Within r2SCAN+rVV10, Zr3O7 (space group P21/c, monoclinic) is found to have an atomic volume of 12 Å3/atom.

Within r2SCAN meta-GGA, LiAgF4(100) (space group Pbcm, orthorhombic) is found to have a surface energy σ of 0.1 J m-2.

Within r2SCAN meta-GGA, InTiWN2 (space group Cmcm) is found to have an E_f of -0.9 eV/atom.

Within r2SCAN meta-GGA, Ti5Mn3Co2 (space group R-3m, rhombohedral) is found to have a shear modulus μ of 98 GPa and a Young's modulus (Y) of 253 GPa.

Within r2SCAN+rVV10, InCr2BS6 (space group C2/m) is found to have a largest local moment of 2.74 μB, a magnetization of 0.00 T and a ferromagnetic stabilization energy relative to the lowest competing magnetic order of -5 meV per magnetic atom.

AgBi2GaO5 (space group P21, monoclinic) was studied in r2SCAN+rVV10, where its crystal density equals 7.96 g/cm^3, its formation energy ΔE_cp relative to the most competing phases equals 115 meV per atom and its crystal binding energy relative to isolated atoms equals 4.12 eV/atom.

Within r2SCAN meta-GGA, NbPt3Si (space group Cmcm, orthorhombic) is found to have a crystal density of 14.97 g/cm^3, a formation energy ΔE_cp relative to the most competing phases of 186 meV per atom, a crystal binding energy relative to isolated atoms of 6.23 eV/atom and an electronic density of states at the Fermi level N(E_F) of 0.44 per eV per atom.

Within r2SCAN+rVV10, CrIr2O7 (space group C2221, orthorhombic) is found to have a crystal density of 8.94 g/cm^3, a formation energy ΔE_cp relative to the most competing phases of 49 meV per atom, a crystal binding energy relative to isolated atoms of 5.12 eV/atom and an electronic density of states at the Fermi level N(E_F) of 0.38 per eV per atom.

NiSc2SbO6 (space group R3, rhombohedral) was studied in r2SCAN+U+rVV10, where its E_f equals -2.7 eV/atom.

Within r2SCAN meta-GGA, the (105) surface of Fe3Ni4 (space group I4/mmm) is found to have a WF of 4.5 eV.

The (111) surface of V12Cu3Ga4AlN4 (space group P1) was studied in r2SCAN meta-GGA, where its surface energy σ equals 2.5 J m-2.

Within r2SCAN meta-GGA, HgTeS3 (space group P21/c, monoclinic) is found to have a magnetic moment of 0.0 Bohr magnetons per atom.

Within r2SCAN+rVV10, Ag2CdSiS4 (space group Pmn21, orthorhombic) is found to have a calculated minimum direct band gap of 1.50 eV. In the lab, it shows a band gap of 2.56 eV (powder, diffuse reflectance).

CuMoO3 (space group P1, triclinic) was studied in r2SCAN meta-GGA, where its magnetic moment equals 0.0 Bohr magnetons per atom.

Mg3B2N4 (space group P2/c) was studied in r2SCAN meta-GGA, where its E_f equals -1.1 eV/atom.

Within r2SCAN meta-GGA, Sc2IrPt4AlB2 (space group P4/mbm, tetragonal) is found to have a crystal density of 13.26 g/cm^3, a formation energy ΔE_cp relative to the most competing phases of 120 meV per atom, a crystal binding energy relative to isolated atoms of 6.30 eV/atom and an electronic density of states at the Fermi level N(E_F) of 0.39 per eV per atom.

Fe4Be3Si (space group I4/mcm, tetragonal) was studied in DFT (PBEsol), where its bulk modulus B_0 equals 187 GPa.

full-Heusler Mn2TiSi (double counting: fixed, bands: pbesol, kelvin: 600) was studied in PBEsol+DMFT at 600 K with a fixed double counting, paramagnetic, where its paramagnetic DMFT band gap equals 0.0 eV, its m*/m_band (DMFT) equals 1.92, its coefficient of the T-linear electronic heat capacity per formula unit in DMFT equals 26.1 mJ/(mol K²), its long-time μ_loc (DMFT) equals 0.81 μB and its instantaneous local moment from dynamical mean-field theory equals 2.05 μB.

Within r2SCAN+rVV10, Hg3P2 (space group R-3m, rhombohedral) is found to have an E_f of 0.1 eV/atom.

ThMnFeGa2 (space group I-4m2, tetragonal) was studied in r2SCAN meta-GGA, where its calculated E_gap equals 0.0 eV.

Within r2SCAN meta-GGA, ZrTi2 (space group P6/mmm, hexagonal) is found to have a largest local moment of 0.77 μB, a magnetization of 0.00 T, an absolute spin polarisation at the Fermi level of 0.00 % and a ferromagnetic stabilization energy relative to the lowest competing magnetic order of -16.1 meV per magnetic atom.

IrV2O7 (space group I4/mcm) was studied in r2SCAN+rVV10, where its E_f equals -1.8 eV/atom.

CuSnP (space group P3m1, trigonal) was studied in r2SCAN+rVV10, where its magnetic moment equals 0.0 Bohr magnetons per atom.

Zr2Mo2Si (space group P-1, triclinic) was studied in r2SCAN meta-GGA, where its crystal density equals 7.43 g/cm^3, its formation energy ΔE_cp relative to the most competing phases equals 100 meV per atom, its crystal binding energy relative to isolated atoms equals 5.88 eV/atom and its electronic density of states at the Fermi level N(E_F) equals 0.54 per eV per atom.

Within r2SCAN+U, ordered CoI0.5Br1.5 (space group C2, monoclinic) is found to have a magnetic moment of 0.0 Bohr magnetons per atom.

Within r2SCAN meta-GGA, SrO2 (space group C2, monoclinic) is found to have a magnetic moment of 0.0 Bohr magnetons per atom.

Within r2SCAN+rVV10, CrNbRuSe6 (space group Pc, monoclinic) (remark: the magnetic order is undecided) is found to have a magnetic moment of 0.0 Bohr magnetons per atom.

Ca5P3 (space group Cmcm, orthorhombic) was studied in r2SCAN+rVV10, where its E_f equals -1.1 eV/atom.

Within r2SCAN meta-GGA, Ti2RuSi (space group Fm-3m, cubic) is found to have a calculated E_gap of 0.0 eV.

Within r2SCAN meta-GGA, Ba2Ru2ZnSb4 (space group P-4m2, tetragonal) is found to have an atomic volume of 27 Å3/atom.

CaIn2TiO6 (space group Ibca, orthorhombic) was studied in r2SCAN meta-GGA, where its crystal density equals 5.43 g/cm^3, its formation energy ΔE_cp relative to the most competing phases equals 129 meV per atom and its crystal binding energy relative to isolated atoms equals 5.38 eV/atom.

Within r2SCAN meta-GGA, Sr4FeCuZn2Ge4 (space group P3m1, trigonal) is found to have an atomic volume of 24 Å3/atom.